Computed values

Task: estimate the PBEsol result for ferroelectric lithium niobate (R3c) (biaxial ε_∥ = +1.5%, (11-20) plane).
Answer: hole mass (harmonic mean over directions) 1.905 m_e, energy relative to the unstrained cell 3.109 meV/atom and mean in-plane stress, positive in tension 3.480 GPa

Task: estimate the r2SCAN result for B4Al2P5As (Pmm2).
Answer: formation energy -0.30 eV per atom

Q: What does LDA give for CdZnAl4O8 (F-43m) (+4.5% [110] uniaxial strain, lateral dimensions fixed) (remark: doubtful)?
A: The hole mass (harmonic mean over directions) is 0.805 m_e.

Measurements on HgTe (F-43m) find a volume of 33.70 Å³/atom (diffraction).
Q: What does vdW-DF-cx give for coloradoite (mercury telluride)?
A: The volume is 35.0 Å³ per atom.

Task: estimate the PBE result for sodium lanthanum titanate (I-42m) (remark: doubtful).
Answer: electron effective mass 0.75 electron masses

Q: What does PW91 give for Au4MgGe (P-6m2)?
A: The volume is 18.3 Å³ per atom.

Q: What does MACE-MPA-0 (machine-learned potential) give for Hf5CAs4 (R-3m)?
A: The lowest optical phonon at the zone centre (negative if imaginary) is 49.87 cm⁻¹.

Task: estimate the SevenNet-0+D3(BJ) (machine-learned potential) result for Cs2Cu2Cl3Br3 (Cm) (remark: without LO-TO splitting).
Answer: highest zone-center phonon 222 cm⁻¹